Computed values

Formula  Symmetry  System  Functional  Remark  Result  experimental value
Al3NbO7  Pnma  -  r²SCAN  -  calculated minimum direct band gap 3.002 eV  -
Nb3W6Ta2Mo  Immm  at 1.5 GPa  HISS  -  DOS near E_F (about ±0.4 eV) 0.537 states/eV per atom  -
FeHf3  Pnma  -  MS0  -  cell volume per atom 18.8 Å³ per atom  -
Au2O4Sc  I4_1/a  -  MACE-MPA-0 (machine-learned potential)  -  lowest zone-center optical phonon frequency (negative if imaginary) 93.19 cm^-1  -
tetradymite (Bi2Te2S)  R-3m  -  B1WC  -  calculated band-gap energy 0.76 eV  band gap = 0.22 eV (polycrystal, from the Seebeck coefficient against temperature)
CMo2N3Nb2  P3m1  at 4.5 GPa  DFT-LDA  -  DOS near E_F (about ±0.2 eV) 0.413 states/eV per atom  -
Pd7Rh  Fm-3m  -  RPA@r2SCAN  doubtful: it includes the strain energy of another functional's geometry  enthalpy of formation 0.00 eV/atom  -
AlNaTe2  P-3m1  -  mTASK  -  direction-averaged hole mass m_h (harmonic mean) 0.395 mₑ  -
monostrontium ruthenate  P2_1/m  -  GGA-PBEsol  -  bulk modulus K 141 GPa  SrRuO3 (orthorhombic perovskite, Pnma): bulk modulus = 192 GPa (powder, 300 K, high-pressure XRD equation of state)
AgV7  I4/mmm  -  OFR2  doubtful: the average over energy may be far from the value at the Fermi level itself, and can even change the other way  DOS near E_F (about ±0.2 eV) 1.050 states/eV per atom  -
As4Ga3In4P3  R3m  at 1.5 GPa  PET-OMat-S (machine-learned potential)  -  cell volume per atom 25.2 Å³ per atom  -
Li3Te4V  P-43m  -  PET-OMAD-S (machine-learned potential)  -  Voigt–Reuss–Hill shear modulus 1.87 GPa; modulus of elasticity (Hill average) 5.14 GPa; c11 16.61 GPa; c12 2.14 GPa; c44 0.38 GPa; Poisson's ratio from the Hill-averaged bulk and shear moduli 0.377  -
ordered Cd0.2Zn0.8Se  I-4m2  -  TASK  -  direction-averaged hole mass m_h (harmonic mean) 0.350 mₑ  -
ordered Hf0.75Ti0.25O2  Cmmm  -  GGA-PBEsol  -  enthalpy of formation -3.32 eV/atom  -
CCr5Ge3  P6_3/mcm  -  PET-OMat-S (machine-learned potential)  -  bulk modulus K 148 GPa  -
Li2HgSiSeTe3  P1  -  GGA-PBEsol  -  ρ_calc 5.109 g cm⁻³; average distance from each atom to its closest neighbor 2.488 Å; lattice constant a 7.045 Å; unit cell dimension b 7.297 Å; unit-cell parameter c 9.251 Å; average first-shell bond length around the Li site 2.851 Å  -
ordered GeSe0.25Te0.75  Cm  +5.4% shear strain between [010] and [001]  DFT-LDA  doubtful: the gap is so narrow that the bands may be crossed or inverted  calculated band-gap energy 0.11 eV  -
BaClSbSr  R3m  -  rev-vdW-DF2  -  lowest zone-center optical phonon frequency (negative if imaginary) 78.19 cm^-1  -
OSSr  Imm2  on the lattice of CaSO  evGW0@r2SCAN  -  calculated band-gap energy 3.56 eV  -
MoReSe4  Cmm2  -  rev-vdW-DF2  -  DOS near E_F (about ±0.2 eV) 0.444 states/eV per atom  -
monoclinic zinc tungsten oxide  -  on the lattice of MnWO4  r²SCAN  -  average distance from each atom to its closest neighbor 1.892 Å; average of the 6 shortest interatomic distances from the Zn site 2.146 Å  -
C2H12F6N6Ti  C2/m  at 2 GPa  HSE06+D3(BJ)  -  calculated band-gap energy 4.27 eV  -
As2HfMn2  I4/mmm  -1% biaxial strain in the (110) plane  r²SCAN  -  ε_⊥ (normal to the (110) plane) 1.186 %  -
MnPt6Zn5  Immm  -  HSE  not the ground state  enthalpy of formation -0.74 eV/atom  -
ordered Mg0.2Hg0.8Se0.4Te0.6  R3m  -  MACE-MPA-0 (machine-learned potential)  -  Voigt–Reuss–Hill shear modulus 13.94 GPa; modulus of elasticity (Hill average) 37.17 GPa; c11 62.19 GPa; c12 29.36 GPa; c13 22.05 GPa; c33 62.51 GPa  -
BWO  C2/m  -3% biaxial strain in the (100) plane  r²SCAN  -  calculated band-gap energy 2.26 eV  -
Ag4MgP2  P4_2/mnm  -  GGA-PBEsol  -  cell volume per atom 17.8 Å³ per atom  -
Li2Nb6O30Ti7  P3  -4.5% uniaxial strain along [1-100], other dimensions held  GGA-PBEsol  -  calculated band-gap energy 2.58 eV  -
Cd2S5TeZn4  P3  -1.5% biaxial strain in the (0001) plane  PET-OMat-S (machine-learned potential)  -  strain energy per atom 3.863 meV per atom; mean biaxial stress (tension positive) -1.790 GPa  -
Al8Cu4Zr  I4/mmm  -  rVV10  -  DOS near E_F (about ±0.4 eV) 0.364 states/eV per atom; Voigt–Reuss–Hill shear modulus 56.22 GPa; modulus of elasticity (Hill average) 144.3 GPa; c11 185.8 GPa; c12 84.59 GPa; c13 65.42 GPa  -
AsC2GeMn4  P-6m2  -  MACE-MPA-0 (machine-learned potential)  -  Voigt–Reuss–Hill shear modulus 45.59 GPa; modulus of elasticity (Hill average) 113.2 GPa; c11 149.6 GPa; c12 38.51 GPa; c13 28.01 GPa; c33 167.8 GPa  -
K2NiF4-type Ca2GeO4  I4/mmm  -  HSE  -  cell volume per atom 11.7 Å³ per atom  Ca2GeO4 (Pnma): volume = 14.46 Å³/atom (295 K, diffraction)